Q: What does LAK give for tetragonal SnTe$_{3}$ (space group P4/mmm) (remark: doubtful)?
A: The density of states within about 0.2 eV of the Fermi level is 0.496 states/eV per atom and the mean Fermi velocity is 9.405 10⁵ m/s.

Q: What does HSE06 give for tetragonal RhCo$_{5}$ (space group P4/mmm)?
A: The density of states within about 0.2 eV of the Fermi level is 0.486 states/eV per atom, the spin polarisation near the Fermi level is -55.90 % and the largest spin moment on one atom is 2.131 μB.

Q: What does WC give for α-Al ([111] axis strained uniaxially by -1.2%)?
A: The density of states within about 0.2 eV of the Fermi level is 0.377 states/eV per atom, the mean Fermi velocity is 14.91 10⁵ m/s, the Drude plasma energy (mean over directions) is 12.44 eV, the Drude plasma energy (in the basal plane) is 12.54 eV, the Drude plasma energy (along c) is 12.23 eV and the resistivity times mean free path, ρλ (mean over directions) is 5.003 10⁻¹⁶ Ω m².
Experiment gives unstrained Al (Fm-3m) a plasma energy of 15.1 eV (Drude plasma energy), a plasma energy of 14.98 eV, a plasma energy of 14.76 eV (Drude parameter) and a product of resistivity and mean free path of 7.6 10⁻¹⁶ Ω m² (single crystal, by Fuchs' model, residual resistivity against thickness).

Task: estimate the optB86b-vdW result for cubic Mo$_{6}$RuCo (space group Pm$\bar{3}$) (constrained to the V$_{6}$RuCo lattice) (remark: doubtful).
Answer: density of states within about 0.2 eV of the Fermi level 1.165 states/eV per atom

Q: What does r2SCAN give for MoGe (space group Cmcm)?
A: The density of states within about 0.2 eV of the Fermi level is 0.550 states/eV per atom, the mean Fermi velocity is 3.729 10⁵ m/s, the Drude plasma energy (mean over directions) is 4.010 eV and the resistivity times mean free path, ρλ (mean over directions) is 13.80 10⁻¹⁶ Ω m².

Task: estimate the HSE12s result for SrMg2Ag4 (space group I4/mmm) (remark: doubtful).
Answer: density of states within about 0.2 eV of the Fermi level 0.280 states/eV per atom

Q: What does r2SCAN give for trigonal SnGe$_{6}$C (space group P3m1) (+2.25% uniaxial deformation along [0001], cell otherwise fixed)?
A: The density of states within about 0.2 eV of the Fermi level is 0.170 states/eV per atom, the energy relative to the unstrained cell is 6.106 meV/atom and the uniaxial stress, positive in tension is 3.895 GPa.

Task: estimate the PBEsol result for cubic V$_{4}$FeW$_{3}$ (space group Im$\bar{3}$m).
Answer: density of states within about 0.2 eV of the Fermi level 0.542 states/eV per atom

Q: What does vdW-DF2 give for trigonal AlIr$_{2}$Sn$_{2}$ (space group P$\bar{3}$m1) (remark: doubtful: it relaxed to a cell whose proportions differ from the given one's by over 8%)?
A: The density of states within about 0.2 eV of the Fermi level is 0.353 states/eV per atom.

Task: estimate the r2SCAN result for tetragonal PdAuIn$_{2}$ (space group P4/mmm) (pressure: 15 GPa).
Answer: density of states within about 0.2 eV of the Fermi level 0.235 states/eV per atom and mean Fermi velocity 11.80 10⁵ m/s

Task: estimate the WC result for La2AgIn3 (space group P3m1) (at 6 GPa).
Answer: density of states within about 0.2 eV of the Fermi level 0.459 states/eV per atom

Q: What does N12 give for tetragonal Mg$_{2}$NbPd$_{3}$ (space group P4/mmm) (+1% equibiaxial strain in (100))?
A: The density of states within about 0.2 eV of the Fermi level is 0.430 states/eV per atom, the energy relative to the unstrained cell is 2.153 meV/atom and the mean in-plane stress, positive in tension is 2.314 GPa.

Task: estimate the HSE06 result for cubic MgHf$_{3}$N$_{4}$ (space group Pm$\bar{3}$m) (shear strain of +3.6% between the [001] and [110] directions).
Answer: density of states within about 0.2 eV of the Fermi level 0.128 states/eV per atom, energy relative to the unstrained cell 8.092 meV/atom and shear stress 6.387 GPa

Task: estimate the BLYP result for BaLa2O2 (space group I4/mmm) (on the lattice of BaY2O2).
Answer: density of states within about 0.2 eV of the Fermi level 1.171 states/eV per atom

Task: estimate the LDA (VWN) result for rhombohedral ordered BaGa$_{0.5}$Al$_{0.5}$ (space group R3m) (remark: doubtful).
Answer: density of states within about 0.2 eV of the Fermi level 0.711 states/eV per atom and mean Fermi velocity 2.401 10⁵ m/s

Q: What does LDA give for ZrTe (space group P-6m2) (+1.5% uniaxial strain along [11-20])?
A: The density of states within about 0.2 eV of the Fermi level is 0.152 states/eV per atom, the mean Fermi velocity is 2.677 10⁵ m/s, the energy relative to the unstrained cell is 1.564 meV/atom and the uniaxial stress, positive in tension is 1.433 GPa.

Q: What does r2SCAN give for tetragonal TiMoN (space group P4/nmm) (constrained to the HfMoN lattice)?
A: The density of states within about 0.2 eV of the Fermi level is 0.606 states/eV per atom.

Task: estimate the r2SCAN result for Zr3TiN2 (space group Amm2).
Answer: density of states within about 0.2 eV of the Fermi level 0.467 states/eV per atom, Drude plasma energy (mean over directions) 3.674 eV and resistivity times mean free path, ρλ (mean over directions) 15.53 10⁻¹⁶ Ω m²

Task: estimate the HSE06 result for hexagonal ordered Sn$_{0.5}$Ge$_{0.5}$ (space group P$\bar{6}$m2) (-3% uniaxial deformation along [0001], cell otherwise fixed).
Answer: density of states within about 0.2 eV of the Fermi level 0.020 states/eV per atom

Q: What does HISS give for monoclinic Sn$_{2}$TiSe$_{4}$Te$_{2}$ (space group C2/m) (pressure: 4.5 GPa)?
A: The density of states within about 0.2 eV of the Fermi level is 0.253 states/eV per atom.

Task: estimate the optB88-vdW result for 4H-Ag (space group P63/mmc) (-2% biaxial strain in the (0001) plane).
Answer: density of states within about 0.2 eV of the Fermi level 0.270 states/eV per atom, mean Fermi velocity 14.09 10⁵ m/s and mean in-plane stress, positive in tension -4.574 GPa

Q: What does vdW-DF give for tetragonal Pt$_{6}$Zn$_{2}$N (space group P4/mmm) (constrained to the Ni$_{6}$Zn$_{2}$N lattice)?
A: The density of states within about 0.2 eV of the Fermi level is 0.314 states/eV per atom.

Q: What does r2SCAN give for orthorhombic HfZrC (space group Pmn2$_{1}$)?
A: The density of states within about 0.2 eV of the Fermi level is 0.584 states/eV per atom, the Drude plasma energy (mean over directions) is 3.976 eV and the resistivity times mean free path, ρλ (mean over directions) is 13.77 10⁻¹⁶ Ω m².

Task: estimate the PBEsol result for orthorhombic VWRhAu (space group Pmmm).
Answer: density of states within about 0.2 eV of the Fermi level 0.810 states/eV per atom, mean Fermi velocity 3.666 10⁵ m/s, shear modulus (Hill average) 129.8 GPa, Young's modulus (Hill average) 335.0 GPa, Poisson's ratio (Hill average) 0.290 and longitudinal speed of sound in a polycrystal 5.356 km/s

Q: What does TPSS give for orthorhombic MoCrB$_{2}$ (space group Amm2)?
A: The density of states within about 0.2 eV of the Fermi level is 0.571 states/eV per atom and the mean Fermi velocity is 4.115 10⁵ m/s.

Q: What does HSE06 give for HfMoPtS6 (space group P3m1)?
A: The density of states within about 0.2 eV of the Fermi level is 0.095 states/eV per atom.

Task: estimate the HSE06 result for beta-PdCu.
Answer: density of states within about 0.2 eV of the Fermi level 0.209 states/eV per atom and mean Fermi velocity 9.686 10⁵ m/s

Q: What does HISS give for hexagonal YPdP (space group P6$_{3}$/mmc) (+3% equibiaxial strain in (0001)) (remark: doubtful: the k-mesh, or the interpolation on it, may be too coarse)?
A: The density of states within about 0.2 eV of the Fermi level is 0.239 states/eV per atom.

Q: What does HSE06 give for NbCuAl (space group P63/mmc)?
A: The density of states within about 0.2 eV of the Fermi level is 0.325 states/eV per atom.

Task: estimate the PBEsol result for tetragonal InY$_{2}$Ag (space group P4/mmm).
Answer: density of states within about 0.2 eV of the Fermi level 0.795 states/eV per atom, mean Fermi velocity 3.200 10⁵ m/s, shear modulus (Hill average) 31.74 GPa, Young's modulus (Hill average) 82.72 GPa, elastic constant C11 96.27 GPa and elastic constant C12 49.92 GPa

Task: estimate the PBEsol result for Ti2HfN3 (space group Immm) (on the lattice of Ti2NbN3).
Answer: density of states within about 0.2 eV of the Fermi level 0.383 states/eV per atom, Drude plasma energy (mean over directions) 7.360 eV and resistivity times mean free path, ρλ (mean over directions) 7.008 10⁻¹⁶ Ω m²

Q: What does LDA (VWN) give for tetragonal Zr$_{2}$RuZn$_{2}$ (space group I4/mmm)?
A: The density of states within about 0.2 eV of the Fermi level is 0.792 states/eV per atom.